DFT results

compound	space group	case	expt.	theory	remark	theoretical energy gap [eV]
Cd5SnS4Se2	P-3m1	on the lattice of Pb5SnS4Se2	-	hybrid DFT (HSE06)	-	0.54
Sr2H3Br	P-3m1	-	-	DD-r2SCANH	-	4.03
CdZn4Te5	P3m1, trigonal	-	-	hybrid DFT (HSE06)	-	1.85
LiAg3I4	I-42m, tetragonal	(001) plane strained biaxially by +3%, remaining dimensions unchanged	-	DFT (r2SCAN)	-	2.36
Y2PtZn	Amm2	-	-	hybrid DFT (HSE06)	-	0.00
La3GaC	Pm-3m, cubic	-	-	hybrid DFT (HSE06)	-	0.00
MgMoCu2	P4/mmm, tetragonal	-	-	hybrid DFT (HSE06)	-	0.00
Sr2Sn	Fm-3m, cubic	at 2 gigapascals	-	hybrid DFT (HSE06)	-	0.83
ZrRuNiZn	Pmmm	-	-	HISS	-	0.00
Ba2MgTeO6	Fm-3m, cubic	-	-	DFT-PBEsol	doubtful	2.09
ScTi3Sb2P2	P3m1, trigonal	-	-	DFT-PBEsol	-	0.00
SnHf2SiO8	Cmmm, orthorhombic	-	-	HISS+SOC	-	4.58
Pb3Sn2S3Se2	R3m, rhombohedral	at 1 gigapascals	-	revPBE0+SOC	-	1.08
Cs2K2Cd4AsP3	Cm	at 0.5 GPa	-	hybrid DFT (HSE06)	-	0.86
Li2PbCl4	C2/m, monoclinic	-	-	hybrid DFT (HSE06)	-	4.57
InAl2B2N5	Imm2, orthorhombic	-	-	DSH	-	4.14
PtTe2	P-3m1	+0.75% shear strain between [1-100] and [11-20]	PtTe2 (layered 1T, P-3m1): band gap 0.5 eV (monolayer, scanning tunneling spectroscopy)	hybrid DFT (HSE06)	-	0.00
TaNb2Mo5	I4/mmm, tetragonal	-	-	HSE12+SOC	-	0.00
sodium nickelate	P2_1/c, monoclinic	+3% [100]/[010] shear strain	-	hybrid DFT (HSE06)	-	2.05
Li2Mg2TlGaO6	C2, monoclinic	under biaxial strain of +1.5% in the (001) plane	-	DD-r2SCANH	-	4.04
Cu3Au-type ZnPt3	-	-	-	r2SCAN+rVV10	-	0.00
ilmenite zinc tin trioxide	-	(0001) plane strained biaxially by +3%, remaining dimensions unchanged	unstrained ZnSnO3 (R-3): optical gap 3.7 eV (at an unstated temperature, by optical absorption)	GLLB-SC	-	3.05
Ti2NSb	R3m, rhombohedral	-	-	HSE12	-	0.00
YZrBi	P4/nmm, tetragonal	-	-	hybrid DFT (HSE06)	-	0.00